First-principles data

r²SCAN+D4 run on ordered Mg0.25Zn0.75O [P3m1, trigonal] finished: calculated direct band gap = 1.664 eV [measured: Mg0.25Zn0.75O (alloy, P63mc): band gap = 3.83 eV (film, optical absorption)]
LDA run on zincblende MnSe [F-43m, cubic] (remark: not the ground state) finished: net spin moment = 2.2 μB/atom
rVV10 run on ZnSiN2 [P3m1] finished: harmonic mean of the directional hole effective masses = 0.592 mₑ
GGA-PBE run on Y2NiIn8 [P4/mmm, tetragonal] finished: cell parameter a = 4.631 Å, unit cell dimension c = 12.11 Å
GGA-PBEsol run on berlinite (AlPO4) [P3121], +1.6% biaxial strain in the (0001) plane finished: out-of-plane strain ε_⊥ for the (0001) orientation = -0.335 %
SevenNet-l3i5 (machine-learned potential) run on SrMg4Al [P-6m2, hexagonal] finished: min. optical phonon freq. at Γ (imag. as negative) = 24.60 cm-1
r²SCAN run on HAlO2 [Pa-3] finished: CBM effective mass = 0.38 mₑ
HSEsol run on MgAuP [P-62m, hexagonal], cell parameters taken from MgAgP finished: calculated band gap = 0.0 eV
PBE+D3(BJ) run on In4TeSeS2 [P3m1, trigonal] (remark: doubtful) finished: ρ_calc = 5.173 g cm⁻³
LDA (VWN) run on NaLiSe [P4/nmm, tetragonal] finished: calculated band gap = 2.3 eV
PET-MAD-S 1.6 (machine-learned potential) run on In3Al2P3As2 [Imm2, orthorhombic] finished: volume = 25 A^3/atom
PW91 run on LaPt2Si [R-3m], on the lattice of LaNi2Si finished: near-Fermi-level density of states (DOS, window half-width ≈ 0.2 eV) = 0.471 states/eV per atom, ⟨v_F⟩ = 6.339 10⁵ m/s
GGA-PBE run on GaAs [Pa-3, cubic], cell parameters taken from InAs finished: average nearest-neighbor distance ⟨d_NN⟩ = 2.521 Å, average nearest-neighbor distance at the 4-coordinate Ga site = 2.686 Å
MACE-MPA-0 (machine-learned potential) run on AgLiTaNbO6 [R3, rhombohedral] finished: volume = 12 A^3/atom
PET-OMat-S (machine-learned potential) run on marcasite FeTe2 [Pnnm, orthorhombic], -3% [010] uniaxial strain, lateral dimensions fixed finished: min. optical phonon freq. at Γ (imag. as negative) = 103.2 cm-1
GGA-PBEsol run on cubic CsSnBr3 [Pm-3m], +2.4% biaxial strain in the (111) plane, other dimensions held finished: average nearest-neighbor distance ⟨d_NN⟩ = 3.158 Å, minimum first-shell distance around Br = 2.923 Å, longest Br–neighbour distance in the first coordination sphere = 2.923 Å